Computed values

When CoTa2O6 (space group P42/mnm) is calculated with PBEsol+DMFT at 600 K, paramagnetic, the max. local √⟨m_z²⟩ (DMFT) is 2.89 μB, the largest long-lived local moment of the paramagnet along a single axis from dynamical mean-field theory is 2.9 μB and the paramagnetic DFT+DMFT gap is 2.7 eV. Experimentally, it has a band gap of 3.22 eV (trirutile, powder, UV-Vis diffuse reflectance).

We ran PBEsol+DMFT at 600 K, paramagnetic on CoCs3Cl5 (space group I4/mcm) and found that its max. local √⟨m_z²⟩ (DMFT) is 2.89 μB, its largest long-lived local moment of the paramagnet along a single axis from dynamical mean-field theory is 2.9 μB and its paramagnetic DFT+DMFT gap is 4.5 eV.

We ran PBEsol+DMFT at 600 K, paramagnetic on Ta2NiBa3O9 (space group P-3m1) and found that its max. local √⟨m_z²⟩ (DMFT) is 1.92 μB, its largest long-lived local moment of the paramagnet along a single axis from dynamical mean-field theory is 1.9 μB and its paramagnetic DFT+DMFT gap is 3.7 eV.

When Ni3Mo2O11Te (space group C2/m) is calculated with PBEsol+DMFT at 600 K, paramagnetic, the max. local √⟨m_z²⟩ (DMFT) is 1.90 μB, the largest long-lived local moment of the paramagnet along a single axis from dynamical mean-field theory is 1.9 μB and the paramagnetic DFT+DMFT gap is 2.7 eV.

We ran PBEsol+DMFT at 600 K, paramagnetic on NiZnLa3SrO8 (space group Cm) (double counting: following, kelvin: 600) and found that its max. local √⟨m_z²⟩ (DMFT) is 1.36 μB.

We ran PBEsol+DMFT at 600 K, paramagnetic on murdochite-type MnMg6O8 and found that its max. local √⟨m_z²⟩ (DMFT) is 3.20 μB, its largest long-lived local moment of the paramagnet along a single axis from dynamical mean-field theory is 3.0 μB and its paramagnetic DFT+DMFT gap is 3.1 eV.

When LiMnTiBr6 (space group P-1) is calculated with PBEsol+DMFT at 600 K, paramagnetic, the max. local √⟨m_z²⟩ (DMFT) is 4.86 μB, the largest long-lived local moment of the paramagnet along a single axis from dynamical mean-field theory is 4.8 μB and the paramagnetic DFT+DMFT gap is 0.7 eV.

When lithiated spinel MnLiO2 is calculated with PBEsol+DMFT at 600 K, paramagnetic, the max. local √⟨m_z²⟩ (DMFT) is 3.96 μB, the largest long-lived local moment of the paramagnet along a single axis from dynamical mean-field theory is 3.9 μB and the paramagnetic DFT+DMFT gap is 2.3 eV.